First-principles data

Sn2FeMn in Fm-3m
functional: HSE06
theoretical E_gap: 0.00 eV

Ga6As5Sb in P-4m2, on the lattice of Al6As5Sb
functional: HSE06
theoretical E_gap: 0.96 eV

BiInVF6 in P3
functional: LDA
remark: doubtful
mh* (harmonic average over directions): 4.992 m₀

Ir2ZnGa in P4/mmm
functional: LDA
ΔEf: -0.35 eV per atom

Cd3Hg2S2Te3 in Imm2
functional: HLE17
theoretical E_gap: 0.52 eV

RuLiF6 in P312
functional: SevenNet-l3i5+D3(BJ) (machine-learned potential)
atomic volume: 12.0 Å^3/atom

niobium monoxide (NbO) in Pm-3m, -0.5% uniaxial strain along [111]
functional: N12
atomic volume: 12.2 Å^3/atom
experiment: unstrained NbO (Pm-3m): volume 12.44 Å³/atom (diffraction)

AuIrPdTi in I-4m2
functional: PBEsol
ρ(300 K): 16.5 uOhm cm

SrAuCuGe2 in I-4m2, +0.75% biaxial strain in the (001) plane
functional: PET-OMat-S (machine-learned potential)
remark: without LO-TO splitting
highest optical phonon frequency at Γ: 202 1/cm

AlB2N3 in Cm, -2% uniaxial strain along [100]
functional: rev-vdW-DF2
lowest zone-center optical phonon frequency (negative if imaginary): 149.1 1/cm
lattice thermal conductivity at 300 K, averaged over x, y and z: 183.0 W/m-K
direction-averaged lattice contribution to the thermal conductivity at 300 K with every element isotopically pure: 191.5 W/m-K

LaTeCl in Pnma
functional: PBEsol
atomic volume: 27.3 Å^3/atom

Sc3Sb2Se in Immm, -1.2% uniaxial strain along [100]
functional: PET-OMAD-S (machine-learned potential)
remark: without LO-TO splitting
highest optical phonon frequency at Γ: 249 1/cm